Computed values

Q: What does DFT (r2SCAN) give for Zr$_3$Pb$_2$S$_8$ (C2/m, monoclinic)?
A: The V/N is 25.6 Å^3/atom.

Q: What does hybrid DFT (HSE06) give for Sr2CaMoO6 (P21/c)?
A: The V/N is 13.7 Å^3/atom.
In the lab, Sr2CaMoO6 (P21/c) shows a volume of 13.79 Å³/atom (diffraction).

Q: What does DFT (r2SCAN) give for Er2MgCu2 (P4/mbm)?
A: The V/N is 20.6 Å^3/atom.

Task: estimate the optB86b-vdW result for monoclinic GeAs (C2/m, monoclinic).
Answer: V/N 23.4 Å^3/atom

Q: What does r2SCAN+rVV10 give for Fe$_5$Na$_3$O$_9$ (C2/c, monoclinic)?
A: The V/N is 12.3 Å^3/atom.
When it is measured, the volume is 12.59 Å³/atom (diffraction).

Q: What does DFT (r2SCAN) give for In$_3$Co$_2$La$_7$ (Cmmm, orthorhombic)?
A: The V/N is 29.9 Å^3/atom.

Q: What does DFT (r2SCAN) give for Be$_2$Rh$_7$Th$_3$ (Cmmm, orthorhombic)?
A: The V/N is 16.9 Å^3/atom.

Q: What does r2SCANh give for Zn$_{15}$MgBa$_8$O$_{24}$ (Fmm2, orthorhombic)?
A: The V/N is 13.2 Å^3/atom.